Computed values

crystal  space group  system  method  remark  result  observed
Rb2SeI4  I4/mmm, No. 139  keeping the K2SeI4 lattice  PBEsol  -  static dielectric constant 7.9  -
Ag2AlBTeSe3  P1  -  PBEsol  -  electron effective mass 0.15 m0  -
Ag4S3O3  P1  at 2.5 GPa  r²SCAN  -  maximum first-shell O–neighbour separation r_max 2.111 Å; dilatation ΔV/V -4.810 %  -
Ge4As7N  R3  on the lattice of Si4As7N  r2SCAN+rVV10  -  D(E) averaged from about 0.4 eV below to about 0.4 eV above EF 0.222 states/eV per atom  -
BeZnCdTe3  Cc, No. 9  -  LDA  -  electron effective mass 0.12 m0  -
sodium tetrafluoroaurate (NaAuF4)  I4/mcm, No. 140  -  r2SCAN+D3(BJ)  -  volume 13.4 Å^3/atom  volume 13.90 Å³/atom (diffraction)
Ti3MoCN3  R3m, No. 160  -  HSE06  -  theoretical band gap Eg 0.00 eV  -
Ba2Y2Ag2SeS5  Cm  on the lattice of Ba2La2Ag2SeS5  r²SCAN  -  theoretical minimum direct energy gap 1.614 eV  -
Cd3Hg3Se2Te4  Cm, No. 8  +2.4% axial strain in the [010] direction  mBEEF  doubtful: the gap is so narrow that the bands may be crossed or inverted  theoretical band gap Eg 0.14 eV  -
RhPt2Zn3  P4/mmm  -  MACE-MPA-0 (machine-learned potential)  -  softest optical mode frequency at q = 0 (negative if unstable) 76.56 cm⁻¹  -
Ba3SSe2  P-3m1, No. 164  -  PBEsol  -  harmonic mean of the directional hole effective masses 0.495 m0; modulus of rigidity (Hill average) 23.75 GPa; Hill-averaged Young's modulus 60.00 GPa; elastic stiffness constant C11 71.99 GPa; elastic stiffness constant C12 23.34 GPa  -
FrAu2CuSe2  C2/m  on the lattice of FrAu2CuS2  r²SCAN  without LO-TO splitting  maximum zone-center phonon frequency (no LO-TO splitting) 309 cm⁻¹  -
TiNiSi2  Pmn21, No. 31  -  MS-PBEl  doubtful: it includes the strain energy of another functional's geometry  formation energy from the elements -0.50 eV atom⁻¹  -
HfNbTi2N4  Cmmm, No. 65  -  PET-OMAD-S (machine-learned potential)  -  formation energy from the elements -1.75 eV atom⁻¹  -
hexagonal cadmium telluride  -  -1% axial strain in the [0001] direction  PBEsol  -  strain energy Es 0.660 meV per atom; σ_uniaxial (tensile > 0) -0.540 GPa  -
B1 sodium bromide  -  +2.25% [110]/[001] shear strain  PET-OMAD-S (machine-learned potential)  -  strain energy Es 0.387 meV per atom; shear stress 0.212 GPa  -
Hf3Co6AlIn2  Immm, No. 71  -  r²SCAN  -  magnetization M 0.27 μB per atom  -
LaPd2  Fd-3m, No. 227  -  HSE06  -  D(E) averaged from about 0.2 eV below to about 0.2 eV above EF 0.294 states/eV per atom  -
ordered Sr0.5Ca0.5S  P4/mmm, No. 123  +3% (001) biaxial strain  PET-MAD-S 1.6 (machine-learned potential)  -  strain energy Es 17.77 meV per atom; average in-plane stress (tensile positive) 3.457 GPa  -
V4FeW3  Im-3m  +3.6% shear strain between [110] and [001]  PET-OMAD-S (machine-learned potential)  without LO-TO splitting  maximum zone-center phonon frequency (no LO-TO splitting) 315 cm⁻¹  -
V2RhC  R3m  -  PET-OMAD-S (machine-learned potential)  -  softest optical mode frequency at q = 0 (negative if unstable) 121.6 cm⁻¹  -
Ba2Pd3  Immm, No. 71  -  MACE-MPA-0 (machine-learned potential)  -  formation energy from the elements -0.55 eV atom⁻¹  -
LaLu3O6  R3, No. 146  keeping the LaY3O6 lattice  r²SCAN  -  static dielectric constant 20.5  -
GaAl4Sb2N3  C2, No. 5  -  r²SCAN  -  density 4.711 g/cm^3; mean NN distance 2.080 Å; cell parameter a 10.95 Å; length of lattice vector b 4.689 Å; cell length c 8.319 Å; angle β between the conventional lattice vectors a and c 130.1 °  -